First-principles data

WMoSe3Te (P3m1), -2.25% uniaxial strain along [11-20], other dimensions held | GW (G₀W₀@PBE) (remark: doubtful) | theoretical band gap: 1.01 eV
CuAu-ordered Ga2AsP (P-4m2), -4.5% biaxial strain in the (001) plane, other dimensions held | DFT-PBEsol | harmonic mean of the directional hole effective masses: 0.178 m0 | ΔE vs. the undeformed cell: 54.21 meV per atom | mean biaxial stress (tension positive): -9.798 GPa
Cu3Au-type Pd3Sn | DFT-PBEsol | volume per atom: 15.7 Å^3/atom [experiment: volume = 15.61 Å³/atom (diffraction)]
orthorhombic PdSi, (010) biaxial strain, ε = +2.4% | revPBE | density of states within about 0.2 eV of the Fermi energy: 0.275 states/eV per atom